DFT results

- RbLiMgO2 (space group C2/m): DFT-r2SCAN electron mass 10° off the [10$\bar{1}$] direction 0.41 m₀, electron mass parallel to the b-axis 0.43 m₀, electron mass 5° off the [101] direction 0.47 m₀
- CsCdCmTe$_{3}$ (space group Cmcm): r2SCAN+rVV10 mean Cs Bader volume 39.5 Å^3, mean Cd Bader volume 22.3 Å^3, mean Bader volume per curium atom 22.1 Å^3, mean Te Bader volume 47.4 Å^3
- C$_{15}$H$_{10}$F$_{3}$NO$_{2}$ (space group P2$_{1}$): r2SCAN+rVV10 mean C Bader volume 9.6 Å^3, mean H Bader volume 5.9 Å^3, mean O Bader volume 13.7 Å^3, mean N Bader volume 10.7 Å^3, mean F Bader volume 14.9 Å^3
- BaGa$_{2}$InSn (space group Imm2): DFT-r2SCAN ħω_p 4.48 eV, RMS Fermi velocity 9.50 ×10⁵ m/s, electrical resistivity times electron MFP 25.4 ×10⁻¹⁶ Ω m², ω$_{p}$,min 1.82 eV, Drude plasma energy (maximum over directions) 5.38 eV, ρλ product along the best axis 17.9 ×10⁻¹⁶ Ω m²
- O$_{17}$Ti$_{9}$ (space group P$\bar{1}$): r2SCAN+U mean Ti Bader volume 7.1 Å^3, mean O Bader volume 12.4 Å^3
- Na4LiPu3O12 (space group Im-3m): DFT-r2SCAN net μ$_{spin}$ (SOC) 2.80 μB per formula unit
- WMo2 (space group C2/m): DFT-r2SCAN volume-normalised absorption cross-section of a small spherical particle in water over 400–700 nm 9.1 μm²/μm³, volume-normalised absorption cross-section of a small spherical particle in water over 700–1350 nm 4.9 μm²/μm³
- Ag$_{5}$IO$_{6}$ (space group R$\bar{3}$c): DFT-r2SCAN computed direct gap E$_{g}$,dir with spin-orbit coupling included 0.36 eV; vs observed: band gap 1.4 eV (optical)
- beta-BO$_{7}$PZn$_{3}$: DFT-r2SCAN mean net atomic charge of Zn from Bader analysis 1.40 e, mean net atomic charge of B from Bader analysis 2.42 e, mean net atomic charge of P from Bader analysis 3.88 e, mean net atomic charge of O from Bader analysis -1.50 e
- BaLaAlTe4 (space group P21/m): r2SCAN+rVV10 mean net atomic charge of Ba from Bader analysis 1.45 e, mean net atomic charge of La from Bader analysis 1.77 e, mean net atomic charge of Al from Bader analysis 2.03 e, mean net atomic charge of Te from Bader analysis -1.31 e
- GdInPt$_{2}$Si (space group P4/nmm): DFT-r2SCAN magnetic moment per atom 0.00 Bohr magnetons per atom
- Ba$_{2}$Bi$_{3}$P$_{2}$Sr$_{5}$ (space group I4/mmm): r2SCAN+rVV10 ρλ figure of merit along the worst transport axis 173 ×10⁻¹⁶ Ω m²